BaTe3 (P-42_1m, tetragonal) by LDA (remark: doubtful: the cells may differ in a second way, such as a distortion that only some of them made, so their differences needn't come from the stated change) => calculated lowest direct band-gap energy E_dir 0.677 eV
HfPdCoSi2 (I-4m2, tetragonal) by r²SCAN-L => volume per atom 14 Å^3/atom
BaIBr (F-43m, cubic) by HSE06+D3 => volume per atom 43 Å^3/atom
InGaBAlP4 (Pm, monoclinic) by HSE12s => volume per atom 19 Å^3/atom
CuIrGeS4 (Imma, orthorhombic) by DD-RSH-CAM => calculated bandgap 1.5 eV
Mg2SSe (R-3m), -3% biaxial strain in the (0001) plane by MN12-SX => calculated lowest direct band-gap energy E_dir 4.181 eV
TiVBr6 (P-31m, trigonal), in the unit cell of HfVBr6 by LDA => magnetic moment per atom 0.0 μ_B/atom
PdCuAsSe (P4/nmm, tetragonal) by HISS => volume per atom 22 Å^3/atom
Nb2Al3 (P4/m, tetragonal) by GGA-PBEsol => volume per atom 16 Å^3/atom
CaAu2GaGe (I4mm), on the lattice of CaRh2GaGe by r²SCAN => electron-phonon resistivity at 300 K 19 μΩ cm
Ga3AlSbAs3 (Amm2) by LDA => formation enthalpy -0.3 eV per atom
Ca6MgCd3Ga2 (I4mm) by r²SCAN-L => mean density of states in a window of roughly ±0.4 eV centred on E_F 0.609 states/eV per atom
MgTi2Pt2 (Immm, orthorhombic), in the unit cell of MgSc2Pt2 by r²SCAN => magnetic moment per atom 0.4 μ_B/atom
Na2UO4 (I4/mmm, tetragonal) by HSE => volume per atom 16 Å^3/atom [expt.: Na2UO4 (Pccn): volume = 14.49 Å³/atom (diffraction)]
BaYCu2Ge2 (P-3m1) by GGA-PBEsol => incompressibility 69 GPa
LiMnCl6 (C2/m, monoclinic), in the unit cell of LiTcCl6 by rVV10 (remark: doubtful: the gap is so narrow that the bands may be crossed or inverted) => calculated bandgap 0.0 eV
W7Ag (C2/m) by r²SCAN+SOC => formation enthalpy 0.3 eV per atom
pyrite-type MgTe2 (Pa-3, cubic) by GGA-PBEsol => VRH Poisson's ratio 0.267, longitudinal wave speed c_L in a polycrystal 3.692 km/s, shear sound speed (polycrystalline) 2.081 km/s, Debye temperature Θ_D from the average sound velocity 225.4 K
MgYIr2Ga2 (P-3m1, trigonal) by rev-vdW-DF2 => volume per atom 18 Å^3/atom
CV2 (P-3m1), -2.4% uniaxial strain along [11-20] by rVV10 (remark: doubtful) => average electron speed at the Fermi level 2.104 10⁵ m/s
CsBeCl3 (Cmc2_1, orthorhombic) by PBEsol+D3(BJ) (remark: doubtful: it includes the strain energy of another functional's geometry) => formation enthalpy -1.9 eV per atom
2H-SiC (P6_3mc, hexagonal), uniaxial [1-100] strain of -1.6% by SCAN => calculated lowest direct band-gap energy E_dir 4.495 eV [expt.: unstrained SiC (cubic, F-43m): smallest direct gap = 6.0 eV (300 K)]
H2SeCl (P1), at 2 GPa by HSE06+D3(BJ) => calculated bandgap 3.8 eV
Pb2Sn2Se2STe (Pmmm) by r²SCAN+rVV10 => formation enthalpy -0.5 eV per atom